First-principles data

According to GGA-PBEsol, BeCuAgGeS4 in I-4, tetragonal has a hole mass (harmonic mean over directions) of 0.280 m_e. According to HSE06 hybrid DFT, wurtzite ZnTe in P63mc, hexagonal has a calculated band gap of 2.28 eV. When ZnTe (P63mc) is measured, the band gap is 2.3 eV (nanostructure, micro-photoluminescence of single nanowires at room temperature). At the revTPSS level, Li2TaNbO6 in Amm2, orthorhombic shows a calculated smallest direct gap of 3.306 eV. According to PET-OMat-S (machine-learned potential), Ga2BP3 in P3m1 (+1.2% uniaxial strain along [0001]) has an energy relative to the unstrained cell of 1.529 meV/atom and a uniaxial stress, positive in tension of 2.333 GPa.